According to GGA-PBEsol, Sc3Ag3VSe8 (R-3m) has a formation energy of -0.9 eV per atom.
According to PBEsol+D3(BJ), C6H3Cl3 (C2/c) has a harmonic mean of the directional hole effective masses of 2.181 m0.
At the HLE16 level, Ti2SnPtS8 (P3m1) shows an electron band mass of 1.31 m0.
According to PBEsol+SOC, Cs3TiF6 (I4/mmm) has a magnetization M of 0.1 μ_B/atom.
According to PBEsol+DMFT, LaCo2GeSb (P4/nmm) (on the lattice of LaAg2GeSb) has a largest local d moment surviving at long times in the paramagnet of 1.831 Bohr magnetons and an instantaneous d-shell moment (maximum over sites) of 1.949 Bohr magnetons.
At the PBEsol0 level, Mg3Hg3Se5Te (P3m1) shows a computed E_gap of 0.8 eV.
According to HSE, manganese ditelluride (MnTe2) (P63mc) has a computed E_gap of 0.0 eV.
At the r²SCAN level, Cu3AgZn2Si2Te8 (C2) (under biaxial strain of +0.5% in the (010) plane) shows a strong optical absorption onset E_onset at 10 μm⁻¹ of 1.474 eV, a reflectance R at λ = 589 nm of 29.84 %, a 589 nm refractive index of 3.252, an extinction coefficient at 589 nm of 0.679, a 193 nm refractive index of 1.705 and an extinction coefficient at 193 nm of 2.158.
According to r²SCAN, Cd3MgS2Te2 (R3m) has a density of 4.778 g cm⁻³, an average nearest-neighbor distance ⟨dNN⟩ of 2.588 Å, an a of 4.373 Å, a unit-cell edge length c of 42.86 Å and a mean distance d_avg of the 4 nearest atoms from the Mg site of 2.664 Å.
At the LDA level, Ca2Au4GaGe3 (P-4m2) (+1% uniaxial strain along [001], other dimensions held) shows a D(E) averaged from about 0.2 eV below to about 0.2 eV above EF of 0.415 states/eV per atom.
At the TPSSh level, Mg6Te5Se (C2/m) (under uniaxial strain of -2.4% in the [010] direction) shows a computed lowest direct band-gap energy E_dir of 1.428 eV.
According to PBEsol+DMFT, TaVGe (Imma) has a largest local d moment surviving at long times in the paramagnet of 0.210 Bohr magnetons, an instantaneous d-shell moment (maximum over sites) of 1.840 Bohr magnetons and a quasiparticle mass enhancement 1/Z of 1.147.
At the BEEF-vdW level, FeCoAl2 (P4/mmm) (ordering with P4/mmm symmetry, 67% of pairs unlike) shows a D(E) averaged from about 0.4 eV below to about 0.4 eV above EF of 0.752 states/eV per atom, a spin polarization near the Fermi level of -33.77 % and a maximum local spin moment of 0.467 Bohr magnetons.
At the LDA level, Ta2Se8ICl (P1) (remark: doubtful: it includes the strain energy of another functional's geometry) shows a formation energy of -0.6 eV per atom.
According to SevenNet-0 (machine-learned potential), MgSc2SiSe6 (R-3) has a formation energy of -1.1 eV per atom.
According to GGA-PBEsol, Mg3Sn3Se2Te4 (C2/m) has a density of 5.612 g cm⁻³, an average nearest-neighbor distance ⟨dNN⟩ of 2.900 Å, an a of 18.48 Å, a cell length b of 4.246 Å, a unit-cell edge length c of 8.511 Å and an interaxial angle β in the conventional cell of 103.5 degrees.
In the lab, unstrained NiTe2 (P-3m1) shows a band gap of 0 eV (a metal, no gap). According to GGA-PBEsol, NiTe2 (Pa-3) (on the lattice of PdTe2) has a computed E_gap of 0.0 eV.
According to OFR2, HfFe6Ir (P4/mmm) has a magnetization M of 1.8 μ_B/atom.
At the r2SCAN+SOC level, ZrCoGe (Pnma) shows a D(E) averaged from about 0.4 eV below to about 0.4 eV above EF of 0.667 states/eV per atom.
According to GW (G0W0@HSE06), YSc4InN6 (P3m1) has a computed E_gap of 1.5 eV.
At the LDA level, V4N (Pm-3m) shows a computed E_gap of 0.0 eV.
According to GGA-PBEsol, La4Zn2Al (R-3m) has a D(E) averaged from about 0.2 eV below to about 0.2 eV above EF of 1.008 states/eV per atom, a Hill-averaged shear modulus GH of 8.92 GPa, a VRH-averaged elastic modulus E of 24.98 GPa, an elastic tensor component C11 of 57.69 GPa, an elastic tensor component C12 of 49.67 GPa and an elastic tensor component C13 of 17.86 GPa.
According to r²SCAN, Ti5VC6 (C2/m) has a cell volume per atom of 10 Å³ per atom.
According to r²SCAN, InGaB2As4 (P1) (under biaxial strain of +0.75% in the (001) plane) has an a of 7.711 Å, a cell length b of 7.711 Å, a unit-cell edge length c of 8.250 Å, a density of 5.432 g cm⁻³, an average nearest-neighbor distance ⟨dNN⟩ of 2.250 Å and a minimum first-shell coordination distance d_min of In of 2.534 Å.